{"compound": "hafnium germanate", "space_group": "No. 65", "system": "V_Ge^0 center, supercell of 48 atoms", "method": "HSEsol", "remark": "doubtful", "total spin moment per cell [μ_B]": 4}
{"compound": "Fe2GeO4", "space_group": "No. 141", "system": "Al_Ge center, site fraction 1/4", "method": "DFT-LDA", "energy of substitution [eV]": -3.62}
{"compound": "tetragonal perovskite strontium stannate", "method": "LDA (VWN)", "calculated E_gap [eV]": 1.45, "expt.": "SrSnO3 (Pnma): band gap 4.1 eV"}
{"compound": "CaSn3Ta4O14", "space_group": "R-3m", "method": "PBE0", "remark": "doubtful: it includes the strain energy of another functional's geometry", "Ca2Ta2O7–Sn2Ta2O7 mixing energy (Fd-3m endmembers as reference) [meV atom⁻¹]": -3.576}
{"compound": "CN3Nb2W2", "space_group": "No. 6", "system": "Mn_W center (next to 2 C and 4 N), site fraction 1/6", "method": "PET-OMat-S (machine-learned potential)", "energy of substitution [eV]": 0.47}
{"compound": "GeN4SiSn", "space_group": "No. 11", "method": "DFT (PBE)", "electron effective mass [mₑ]": 0.28}
{"compound": "Ge2Sb2S5", "space_group": "P-3m1", "method": "DFT-LDA", "mean atomic volume [A^3/atom]": 20.9}
{"compound": "HfPdSi (hafnium palladium silicide)", "space_group": "No. 62", "system": "Al_Si center, site fraction 1/8", "method": "DFT (PBE)", "calculated energy separation between the highest filled and lowest empty states [eV]": 0.000}
{"compound": "Zr2CoNi3Si4 (zirconium cobalt nickel silicide)", "space_group": "No. 21", "method": "DFT (PBEsol)", "density of states within about 0.4 eV of the Fermi energy [states/eV per atom]": 0.603, "spin polarization near E_F [%]": 0.14, "max. atomic spin moment m_s [μ_B]": 0.535}
{"compound": "KCoMnAs2 (potassium cobalt manganese arsenide)", "space_group": "No. 119", "system": "(100) face, 5.7 Å slab", "method": "DFT (PBEsol)", "mean distance to the closest neighbouring atom [Å]": 2.501, "slab thickness between the outermost nuclei [Å]": 4.491, "separation of the closest pair of atoms [Å]": 2.218}
{"compound": "monoclinic hafnium oxide", "system": "(010) face, 5.2 Å slab", "method": "DFT (PBEsol)", "mean distance to the closest neighbouring atom [Å]": 1.977, "slab thickness between the outermost nuclei [Å]": 4.152, "separation of the closest pair of atoms [Å]": 1.927}
{"compound": "MnFeNi", "space_group": "Pmmm", "system": "(110) surface, 4.0 Å film", "method": "DFT (PBEsol)", "remark": "doubtful", "surface energy σ [J/m2]": 2.67}
{"compound": "NbSSe", "space_group": "No. 156", "system": "sheet, 4L", "method": "DFT-LDA", "remark": "doubtful", "E_vac − E_F [eV]": 5.21}
{"compound": "sodium bismuth sulfide", "system": "(11-20) film, approximately 8 Å thick, {110} in cubic notation, with yttrium replacing the outermost bismuth", "method": "DFT (PBEsol)", "mean distance to the closest neighbouring atom [Å]": 2.656, "vertical distance between the top and bottom atoms [Å]": 6.265, "substituent–host NN distance in the slab [Å]": 2.552}
{"compound": "SbSi7", "space_group": "No. 166", "system": "two widely spaced dopants", "method": "r2SCAN meta-GGA", "minimum Sb–Sb separation [Å]": 4.617}
{"compound": "Pb5S4Te", "space_group": "I4/m", "system": "(110) surface, 20.1 Å film", "method": "DFT (PBEsol)", "mean distance to the closest neighbouring atom [Å]": 2.817, "slab thickness between the outermost nuclei [Å]": 18.61, "separation of the closest pair of atoms [Å]": 2.682}